Computed values

TiNi₂ZnAl₄ (I4/mmm) / DFT-r2SCAN / phonon-limited resistivity at 300 K 18.4 μΩ cm
LuFeB2 (Pnma) / DFT-PBE / largest atomic moment 0.94 μB / magnetisation 0.25 T / size of the spin polarisation at Fermi level 14 % / lead of parallel spins over the best other order 33 meV per magnetic atom
BiSnBr (P3m1) / optB86b-vdW / volume 38.7 Å³/atom
BaZn₂Sn₂ (P4/nmm) / r²SCAN+rVV10 / density 6.68 g/cm³ / energy above competing phases -27 meV/atom / cohesive energy 3.00 eV/atom / states at Fermi level 0.25 per eV per atom; vs expt.: density = 6.63 g/cm³ (CaBe2Ge2 type, measured density)
YCuW2O8 (P2/c) / DFT-HSE06 / calculated band gap 2.45 eV
wurtsalt ZnZrN₂ / DFT-r2SCAN / hole mass in the heaviest direction 1.61 mₑ / holes' distance to the next band at their edge 0.00 eV / electrons' least distance to the next band, among the states near their edge 1.56 eV / holes' least distance to the next band, among the states near their edge 0.00 eV / distance from the electrons' edge to the other spin's 0.00 eV / distance from the holes' edge to the other spin's 0.00 eV
KReO4 (I41/a) / HSE06, on the structure from r²SCAN, of the electrons alone, at long wavelengths / refractive index in HSE06 1.608 / birefringence in HSE06 0.036; vs expt.: refractive index = 1.643 (tetragonal, at 589 nm)
CuSb₂ (Pa-3) / DFT-r2SCAN / energy of formation 0.10 eV/atom
Tl₂BaF₄ (I4/mmm) / DFT-r2SCAN / electronic permittivity 3.21 / lowest optical vibration 44 cm⁻¹ / top vibration frequency 322 cm⁻¹
RbNaTe (P4/nmm) / DD-RSH-CAM with spin-orbit coupling / calculated band gap 3.53 eV
Y₂MgCu₂ (Cmmm) / DFT-r2SCAN / lowest plasma frequency of any direction 2.37 eV / highest plasma frequency of any direction 4.83 eV / root-mean-square Fermi velocity 4.47 10⁵ m/s / resistivity times mean free path 13.9 10⁻¹⁶ Ω m² / resistivity times mean free path, along the best axis 9.9 10⁻¹⁶ Ω m² / resistivity times mean free path, along the worst axis 34.4 10⁻¹⁶ Ω m²
MgSbAs (I212121) / DFT-HSE06 / energy of formation -0.33 eV/atom
Ac3ZrSb3Te2 (P63/mcm) / r²SCAN+rVV10 / energy of formation -1.40 eV/atom
caesium germanium bromide (Amm2), start: r²SCAN / G0W0 from r²SCAN / least direct gap by G0W0 from r2SCAN 1.90 eV / excess of the least direct gap over the band gap by G0W0 from r2SCAN 0.00 eV
LaAsS (Pnma) / r²SCAN+D4 / net moment 0.00 μB/atom
cesium diiodobromide (R3m) / r²SCAN+rVV10 / volume 42.2 Å³/atom
SrNiSn4 (Cmcm) / DFT-r2SCAN / root-mean-square Fermi velocity 6.45 10⁵ m/s / ratio of the highest to the lowest plasma frequency 1.09
LiSrH₂Cl (P4mm) / DFT-r2SCAN / calculated band gap 3.70 eV
TaNbO2Cl4 (Cm) / derived from perturbation theory for the dielectric response (r²SCAN) / largest principal refractive index 2.42 / largest principal Born charge of Nb 10.07 e
D022-TiGa₃ / anisotropic Eliashberg theory in r²SCAN / superconducting temperature by anisotropic Eliashberg theory in r2SCAN 0.0 K
Pb(BH₄)₂ (P-3m1) / DFT-r2SCAN / energy of formation -0.02 eV/atom
Ba₂GeSb₄S₁₀ (P4₂/mbc) / r²SCAN+rVV10 / static permittivity 20.2
ScTiMo₂C₄ (P-3m1) / PBEsol with the coupling to phonons / Sommerfeld coefficient γ 20.72 mJ/(mol K²)
ScTaNi₂Si₂ (Pmn2₁) / DFT-r2SCAN / density 7.99 g/cm³ / energy above competing phases 21 meV/atom / cohesive energy 5.90 eV/atom / states at Fermi level 0.12 per eV per atom
NaNbTeS (P2₁/m) / DFT-r2SCAN / energy of formation -1.00 eV/atom
Zr₂Ru₃Sb₂ (R3m) / DFT-r2SCAN / energy of formation -0.70 eV/atom
silicon dioxide (I-42d) / DFT-r2SCAN / density 2.23 g/cm³ / cohesive energy 6.47 eV/atom; vs expt.: SiO2 (amorphous, fused quartz fiber): density = 2.2 g/cm³; SiO2 (quartz, P3121): cohesive energy = 446 kcal/mol (298 K)
digallium triselenide (C222) / DFT-HSE06 / volume 24.9 Å³/atom; vs expt.: Ga2Se3 (Cc): volume = 24.56 Å³/atom (diffraction)
RbBaSb (P6₃/mmc), temperature: 300 / Boltzmann equation in PET-MAD, on a structure that the potential relaxed and DFT didn't / share of the lattice thermal conductivity that is tunnelling between modes at 300 K by the Boltzmann equation in a learned potential 9 % / share of the heat-carrying phonons' scattering that is by four-phonon collisions at 300 K by the Boltzmann equation in a learned potential 14 % / free path beyond which half of the heat is carried at 300 K by the Boltzmann equation in a learned potential 9.5 nm
Mg9Se8I2 (P-4m2) / r²SCAN+rVV10 / energy of formation -1.40 eV/atom
Ba₂ZrS₄ (Cmce) / DFT-r2SCAN / density 4.17 g/cm³ / energy above competing phases -4 meV/atom / cohesive energy 5.31 eV/atom
niobium monophosphide (P6₃/mmc) / DFT-r2SCAN / net moment 0.00 μB/atom